Relaxed structures from a DFT study of cubic BN (F-43m) with Se on 1.56% of the N sites (1.3×10²¹ cm⁻³); periodic array of neutral dopants, at the undoped r2SCAN lattice

They can include metastable forms, forms that only their symmetry keeps from distorting, and reference structures, such as a clean host or a free molecule. Many lattices were held, and may come from another functional.

A doped cell (64 B, 63 N and 1 Se atoms), relaxed in r2SCAN on the undoped crystal's lattice:
128
Lattice="0 7.2194 7.2194 7.2194 0 7.2194 7.2194 7.2194 0" pbc="T T T"
N 0.893 0.946 0.946
N 2.708 2.711 0.903
N 4.508 4.511 0.903
N 6.274 6.326 0.946
B 3.61 1.805 1.805
B 5.414 3.609 1.805
B 7.217 5.412 1.828
B 9.027 7.222 1.828
N 2.708 0.903 2.711
N 0.902 2.707 2.707
N 4.512 2.707 2.707
N 2.708 4.511 2.704
N 6.316 4.511 2.711
N 4.512 6.317 2.707
N 8.122 6.317 2.712
N 6.313 8.126 2.715
B 5.414 1.805 3.609
B 3.61 3.609 3.609
B 7.22 3.612 3.612
B 5.417 5.415 3.612
B 9.027 5.412 3.615
B 7.216 7.222 3.615
B 10.826 7.219 3.612
B 5.415 9.024 3.61
B 9.024 9.022 3.612
N 4.508 0.903 4.511
N 2.708 2.704 4.511
N 6.316 2.711 4.511
N 0.893 4.469 4.469
N 4.516 4.511 4.511
N 8.122 4.513 4.513
N 2.751 6.326 4.469
N 6.318 6.317 4.513
N 9.926 6.317 4.513
N 4.52 8.126 4.508
N 8.122 8.121 4.513
N 6.313 9.918 4.508
B 7.217 1.828 5.412
B 5.417 3.612 5.415
B 9.027 3.615 5.412
B 3.632 5.412 5.412
B 7.22 5.415 5.415
B 10.823 5.412 5.412
B 5.42 7.222 5.412
B 9.024 7.219 5.415
B 12.611 7.222 5.412
B 7.216 9.018 5.412
B 10.826 9.022 5.415
B 9.027 10.806 5.412
N 6.274 0.946 6.326
N 4.512 2.707 6.317
N 8.122 2.712 6.317
N 2.751 4.469 6.326
N 6.318 4.513 6.317
N 9.926 4.513 6.317
Se 0.902 6.317 6.317
N 4.517 6.317 6.317
N 8.122 6.317 6.317
N 11.727 6.317 6.317
N 6.318 8.121 6.317
N 9.926 8.121 6.317
N 2.751 8.165 6.308
N 4.512 9.927 6.317
N 8.122 9.922 6.317
N 6.274 11.688 6.308
B 9.027 1.828 7.222
B 7.216 3.615 7.222
B 10.826 3.612 7.219
B 5.42 5.412 7.222
B 9.024 5.415 7.219
B 12.611 5.412 7.222
B 3.632 7.222 7.222
B 7.22 7.219 7.219
B 10.823 7.222 7.222
B 5.417 9.022 7.219
B 9.027 9.018 7.222
B 12.608 9.05 7.224
B 7.217 10.806 7.222
B 10.855 10.803 7.224
B 14.277 7.381 7.381
B 9.186 12.472 7.381
N 6.313 2.715 8.126
N 4.52 4.508 8.126
N 8.122 4.513 8.121
N 6.318 6.317 8.121
N 9.926 6.317 8.121
N 4.516 8.123 8.123
N 8.122 8.121 8.121
N 11.723 8.126 8.126
N 6.316 9.923 8.123
N 9.931 9.918 8.126
N 2.751 6.308 8.165
N 8.131 11.688 8.165
B 5.415 3.61 9.024
B 9.024 3.612 9.022
B 7.216 5.412 9.018
B 10.826 5.415 9.022
B 5.417 7.219 9.022
B 9.027 7.222 9.018
B 12.608 7.224 9.05
B 7.22 9.022 9.022
B 10.829 9.024 9.024
B 14.434 9.05 9.05
B 9.029 10.803 9.05
B 10.855 12.629 9.05
N 6.313 4.508 9.918
N 4.512 6.317 9.927
N 8.122 6.317 9.922
N 6.316 8.123 9.923
N 9.931 8.126 9.918
N 8.122 9.927 9.927
N 11.731 9.927 9.927
N 9.931 11.727 9.935
B 9.027 5.412 10.806
B 7.217 7.222 10.806
B 10.855 7.224 10.803
B 9.029 9.05 10.803
B 10.829 10.829 10.829
B 14.434 10.803 10.803
B 12.608 12.629 10.803
N 6.274 6.308 11.688
N 8.131 8.165 11.688
N 9.931 9.935 11.727
N 11.723 11.727 11.727
B 9.186 7.381 12.472
B 14.277 12.472 12.472
B 10.855 9.05 12.629
B 12.608 10.803 12.629
